Computed values

* tungsten(IV) selenide (P-6m2): GFN1-xTB (tight binding) (remark: doubtful: it relaxed to a cell whose proportions differ from the given one's by over 8%) hole mass (harmonic mean over directions) 0.917 m_e; vs observed: WSe2 (2H (Bernal-stacked) bilayer, P63/mmc): hole mass = 0.38 m_e (few layers, 2 layers, scanning SET compressibility)